{"compound": "frankdicksonite (BaF2)", "system": "under 6 GPa pressure", "method": "r²SCAN", "average volume per atom [Å³ per atom]": 18.3, "experiment": "BaF2 (Fm-3m) at ambient pressure: volume 19.86 Å³/atom (diffraction)"}
{"compound": "ScGaN2", "space_group": "#156", "method": "GW (G₀W₀@PBE)", "calculated lowest direct bandgap [eV]": 3.204}
{"compound": "omega-phase Ti", "system": "under biaxial strain of -1.5% in the (0001) plane", "method": "PET-OMat-S (machine-learned potential)", "remark": "without LO-TO splitting", "highest optical phonon frequency at Γ [1/cm]": 212}
{"compound": "anatase-type ZrO2", "space_group": "I41/amd", "method": "PET-OMAD-S (machine-learned potential)", "lowest zone-center optical phonon frequency (negative if imaginary) [1/cm]": 119.7}
{"compound": "Li2InGaTe4", "space_group": "#82", "method": "LDA", "remark": "doubtful", "conduction-band effective mass [m_0]": 0.20}
{"compound": "WGeSi", "space_group": "#129", "method": "GGA-PBEsol", "length of lattice vector a [Å]": 3.252, "unit-cell parameter c [Å]": 8.021, "crystal density [g cm⁻³]": 11.14, "⟨dNN⟩ [Å]": 2.596}
{"compound": "Ag2O", "space_group": "#164", "system": "using the Ti2O cell parameters", "method": "GGA-PBEsol", "basal-plane resistivity due to electron-phonon scattering at 300 K [micro-ohm cm]": 16.96, "ρc (phonon-limited, 300 K) [micro-ohm cm]": 15.32, "e-ph coupling constant": 0.380, "conduction-electron mean free path at 300 K [nm]": 6.088}
{"compound": "wurtzite CdS", "space_group": "#186", "system": "under 4 GPa pressure", "method": "GGA-PBEsol", "average volume per atom [Å³ per atom]": 23.4, "experiment": "CdS (P63mc) at ambient pressure: volume 25.12 Å³/atom (diffraction)"}